{"formula": "Pt7Ni3", "sg": "C2/m, no. 12", "case": "ferromagnetic", "xc": "r2SCAN", "unit-cell parameter a [Å]": 13.85, "cell length b [Å]": 3.859, "unit-cell edge length c [Å]": 5.405, "ρ [g cm⁻³]": 18.12, "average distance from each atom to its closest neighbor [Å]": 2.646, "∠(a, c) of the conventional cell [°]": 102.0}
{"formula": "BaAgNiAl5", "sg": "C2, no. 5", "xc": "r2SCAN", "unit-cell parameter a [Å]": 8.445, "cell length b [Å]": 10.19, "unit-cell edge length c [Å]": 4.150, "ρ [g cm⁻³]": 4.686, "average distance from each atom to its closest neighbor [Å]": 2.564}
{"formula": "Zr2Ti2CrN5", "sg": "Cm", "case": "spins 120° spiral", "xc": "PBEsol", "unit-cell parameter a [Å]": 5.320, "cell length b [Å]": 3.070, "unit-cell edge length c [Å]": 12.51, "ρ [g cm⁻³]": 6.572, "average distance from each atom to its closest neighbor [Å]": 2.139}
{"formula": "HfTaSi2C4", "sg": "P3m1", "xc": "r2SCAN", "unit-cell parameter a [Å]": 3.272, "unit-cell edge length c [Å]": 10.93, "ρ [g cm⁻³]": 7.598, "average distance from each atom to its closest neighbor [Å]": 1.968}
{"formula": "Eu2O2Se", "sg": "P-3m1, no. 164", "case": "under uniaxial strain of +4.5% in the [11-20] direction", "xc": "PBEsol", "unit-cell parameter a [Å]": 3.857, "unit-cell edge length c [Å]": 6.878, "ρ [g cm⁻³]": 7.540, "average distance from each atom to its closest neighbor [Å]": 2.435, "shortest Se nearest-neighbour distance [Å]": 2.989, "distance from Se to its farthest first-shell neighbor [Å]": 3.049, "experiment": "unstrained Eu2O2Se (P-3m1): a = 3.902 Å (single crystal, 100 K, single-crystal X-ray diffraction)"}
{"formula": "Ru3Ir", "sg": "P3m1", "case": "-3.6% biaxial strain in the (0001) plane", "xc": "PBEsol", "unit-cell parameter a [Å]": 2.603, "unit-cell edge length c [Å]": 26.18, "ρ [g cm⁻³]": 16.06, "average distance from each atom to its closest neighbor [Å]": 2.601, "shortest Ru nearest-neighbour distance [Å]": 2.593, "distance from Ru to its farthest first-shell neighbor [Å]": 2.688}
{"formula": "Zr2Hf2PtSe10", "sg": "P3m1", "case": "+1.5% uniaxial strain along [11-20]", "xc": "r2SCAN+rVV10", "unit-cell parameter a [Å]": 3.761, "unit-cell edge length c [Å]": 30.17, "ρ [g cm⁻³]": 6.785, "average distance from each atom to its closest neighbor [Å]": 2.642, "shortest Se nearest-neighbour distance [Å]": 2.519, "distance from Se to its farthest first-shell neighbor [Å]": 2.697}
{"formula": "PNO2Cl6", "sg": "C2/m, no. 12", "xc": "rev-vdW-DF2", "remark": "doubtful", "unit-cell parameter a [Å]": 10.92, "unit-cell edge length c [Å]": 5.883}
{"formula": "TiRuRhAl", "sg": "F-43m, no. 216", "xc": "r2SCAN", "unit-cell parameter a [Å]": 6.051, "ρ [g cm⁻³]": 8.357, "average distance from each atom to its closest neighbor [Å]": 2.620, "shortest Ti nearest-neighbour distance [Å]": 2.620, "distance from Ti to its farthest first-shell neighbor [Å]": 2.620}
{"formula": "RbFeSe2", "sg": "C2/c, no. 15", "xc": "PBEsol", "unit-cell parameter a [Å]": 7.383, "cell length b [Å]": 11.87, "unit-cell edge length c [Å]": 5.451, "ρ [g cm⁻³]": 4.479, "average distance from each atom to its closest neighbor [Å]": 2.598, "∠(a, c) of the conventional cell [°]": 111.7, "experiment": "a = 7.476, b = 12.1, c = 5.666 Å (295 K, powder X-ray diffraction, on the paper's own axes)"}
{"formula": "Cu2GaAlSe4", "sg": "Aem2", "case": "+3.6% biaxial strain in the (001) plane", "xc": "r2SCAN", "unit-cell parameter a [Å]": 8.204, "cell length b [Å]": 8.220, "unit-cell edge length c [Å]": 10.63, "ρ [g cm⁻³]": 5.002, "average distance from each atom to its closest neighbor [Å]": 2.403, "shortest Ga nearest-neighbour distance [Å]": 2.414}
{"formula": "GdSn3", "sg": "P4/mmm", "case": "-0.5% uniaxial strain along [110]", "xc": "PBEsol", "unit-cell parameter a [Å]": 4.636, "unit-cell edge length c [Å]": 4.660, "ρ [g cm⁻³]": 8.511, "average distance from each atom to its closest neighbor [Å]": 3.271, "shortest Gd nearest-neighbour distance [Å]": 3.271, "distance from Gd to its farthest first-shell neighbor [Å]": 3.287}
{"formula": "Ge3C4", "sg": "C2/m", "xc": "r2SCAN", "unit-cell parameter a [Å]": 13.78, "cell length b [Å]": 3.144, "unit-cell edge length c [Å]": 7.818, "ρ [g cm⁻³]": 5.648, "average distance from each atom to its closest neighbor [Å]": 1.731, "∠(a, c) of the conventional cell [°]": 112.5}
{"formula": "Ag2CdGeS4", "sg": "Pmn21", "xc": "r2SCAN", "unit-cell parameter a [Å]": 7.792, "cell length b [Å]": 7.088, "unit-cell edge length c [Å]": 6.656, "ρ [g cm⁻³]": 4.779, "average distance from each atom to its closest neighbor [Å]": 2.339, "experiment": "density = 4.8334 g/cm³ (orthorhombic, Pmn2_1, X-ray density)"}
{"formula": "carbon dioxide", "sg": "P4_2/mnm, no. 136", "case": "under 0.5 GPa pressure", "xc": "HSE06+D3", "remark": "doubtful: two programs disagree under rVV10", "unit-cell parameter a [Å]": 4.253}
{"formula": "Cu2CdSiSe2Te2", "sg": "Fmm2, no. 42", "case": "biaxial ε∥ = -0.75%, (100) plane", "xc": "HSE06", "unit-cell parameter a [Å]": 8.434, "cell length b [Å]": 8.437, "unit-cell edge length c [Å]": 11.33, "ρ [g cm⁻³]": 5.607, "average distance from each atom to its closest neighbor [Å]": 2.448, "shortest Cu nearest-neighbour distance [Å]": 2.454}
{"formula": "Sb2Ga2SSe5", "sg": "Cm", "xc": "HSE06+D3", "unit-cell parameter a [Å]": 19.99, "cell length b [Å]": 3.724, "unit-cell edge length c [Å]": 6.884, "ρ [g cm⁻³]": 5.483, "average distance from each atom to its closest neighbor [Å]": 2.576, "∠(a, c) of the conventional cell [°]": 106.8}
{"formula": "BaRu2SiP", "sg": "I4mm, no. 107", "case": "under uniaxial strain of -1% in the [001] direction", "xc": "r2SCAN", "unit-cell parameter a [Å]": 4.163, "unit-cell edge length c [Å]": 11.56, "ρ [g cm⁻³]": 6.605, "average distance from each atom to its closest neighbor [Å]": 2.547, "shortest Ru nearest-neighbour distance [Å]": 2.311, "distance from Ru to its farthest first-shell neighbor [Å]": 2.345}
{"formula": "Ta4CrW3N4", "sg": "I4mm, no. 107", "case": "biaxial ε∥ = +3%, (001) plane", "xc": "r2SCAN", "unit-cell parameter a [Å]": 4.458, "unit-cell edge length c [Å]": 15.18, "ρ [g cm⁻³]": 15.23, "average distance from each atom to its closest neighbor [Å]": 2.160, "shortest Cr nearest-neighbour distance [Å]": 2.062, "distance from Cr to its farthest first-shell neighbor [Å]": 2.062}
{"formula": "CuAlTe2", "sg": "Fdd2", "xc": "HSE06", "unit-cell parameter a [Å]": 8.583, "cell length b [Å]": 8.587, "unit-cell edge length c [Å]": 12.00, "ρ [g cm⁻³]": 5.191, "average distance from each atom to its closest neighbor [Å]": 2.612, "experiment": "CuAlTe2 (chalcopyrite, I-42d): density = 5.5 g/cm³"}
{"formula": "Ti2Pd3NiGe3", "sg": "Amm2, no. 38", "case": "biaxial ε∥ = -2.25%, (001) plane", "xc": "r2SCAN", "unit-cell parameter a [Å]": 3.623, "cell length b [Å]": 11.04, "unit-cell edge length c [Å]": 6.666, "ρ [g cm⁻³]": 8.618, "average distance from each atom to its closest neighbor [Å]": 2.519, "shortest Ni nearest-neighbour distance [Å]": 2.490}
{"formula": "D019 Fe3Ga", "sg": "P6_3/mmc, no. 194", "xc": "PBEsol", "unit-cell parameter a [Å]": 5.094, "unit-cell edge length c [Å]": 4.113, "ρ [g cm⁻³]": 8.526, "average distance from each atom to its closest neighbor [Å]": 2.469, "shortest Fe nearest-neighbour distance [Å]": 2.443, "distance from Fe to its farthest first-shell neighbor [Å]": 2.651}
{"formula": "Fe6IrPtAl8", "sg": "I4/mmm, no. 139", "xc": "PBEsol", "unit-cell parameter a [Å]": 5.788, "unit-cell edge length c [Å]": 11.52, "ρ [g cm⁻³]": 8.072, "average distance from each atom to its closest neighbor [Å]": 2.483}
{"formula": "SrBi2S4", "sg": "R-3m", "case": "R-3m order with 40% unlike pairs", "xc": "r2SCAN+D3(BJ)", "unit-cell parameter a [Å]": 4.089, "unit-cell edge length c [Å]": 38.38, "ρ [g cm⁻³]": 5.683, "average distance from each atom to its closest neighbor [Å]": 2.826}
{"formula": "Fe9Ge", "sg": "C2/m, no. 12", "case": "under uniaxial strain of +2.4% in the [001] direction", "xc": "PBEsol", "unit-cell parameter a [Å]": 11.92, "cell length b [Å]": 3.961, "unit-cell edge length c [Å]": 4.996, "ρ [g cm⁻³]": 8.432, "average distance from each atom to its closest neighbor [Å]": 2.414, "shortest Fe nearest-neighbour distance [Å]": 2.402, "experiment": "unstrained Fe0.9Ge0.1 (α solid solution, Im-3m): density = 7.97 g/cm³ (heat treated at 1000 C)"}
{"formula": "Cr4Al11", "sg": "P-1, no. 2", "case": "under 4 GPa pressure", "xc": "r2SCAN", "remark": "doubtful: the cells may differ in a second way, such as a distortion that only some of them made, so their differences needn't come from the stated change", "unit-cell parameter a [Å]": 4.909, "cell length b [Å]": 5.064, "unit-cell edge length c [Å]": 8.822, "ρ [g cm⁻³]": 4.028, "average distance from each atom to its closest neighbor [Å]": 2.481, "shortest Cr nearest-neighbour distance [Å]": 2.421}
{"formula": "double perovskite Ba2CdWO6", "case": "under 6 GPa pressure", "xc": "PBEsol", "unit-cell parameter a [Å]": 8.223, "ρ [g cm⁻³]": 7.968, "average distance from each atom to its closest neighbor [Å]": 2.138, "shortest W nearest-neighbour distance [Å]": 1.909, "distance from W to its farthest first-shell neighbor [Å]": 1.909, "volume change [%]": -3.944}
{"formula": "Au5Al", "sg": "P4/mmm, no. 123", "case": "biaxial ε∥ = +0.8%, (001) plane", "xc": "r2SCAN", "unit-cell parameter a [Å]": 3.512, "unit-cell edge length c [Å]": 8.415, "ρ [g cm⁻³]": 16.19, "average distance from each atom to its closest neighbor [Å]": 2.740, "shortest Au nearest-neighbour distance [Å]": 2.676, "distance from Au to its farthest first-shell neighbor [Å]": 3.512}
{"formula": "Ba3FeNb2O9", "sg": "P-3m1, no. 164", "xc": "r2SCAN", "unit-cell parameter a [Å]": 5.792, "unit-cell edge length c [Å]": 7.068, "ρ [g cm⁻³]": 6.451, "average distance from each atom to its closest neighbor [Å]": 2.170}
{"formula": "Hf4InC2Sb", "sg": "P-6m2", "xc": "r2SCAN", "unit-cell parameter a [Å]": 3.354, "unit-cell edge length c [Å]": 14.29, "ρ [g cm⁻³]": 11.63, "average distance from each atom to its closest neighbor [Å]": 2.474, "shortest Sb nearest-neighbour distance [Å]": 2.986, "distance from Sb to its farthest first-shell neighbor [Å]": 3.354}
{"formula": "ordered W0.75Mo0.25O3", "sg": "Pmm2, no. 25", "case": "under 4 GPa pressure", "xc": "r2SCAN", "unit-cell parameter a [Å]": 5.286, "cell length b [Å]": 10.58, "unit-cell edge length c [Å]": 3.920, "ρ [g cm⁻³]": 6.360, "average distance from each atom to its closest neighbor [Å]": 1.816, "shortest W nearest-neighbour distance [Å]": 1.758}
{"formula": "WGeO4", "sg": "P4/mmm, no. 123", "case": "under 6 GPa pressure", "xc": "r2SCAN", "unit-cell parameter a [Å]": 3.401, "unit-cell edge length c [Å]": 4.875, "ρ [g cm⁻³]": 9.436, "average distance from each atom to its closest neighbor [Å]": 2.087, "shortest W nearest-neighbour distance [Å]": 2.084, "distance from W to its farthest first-shell neighbor [Å]": 2.084}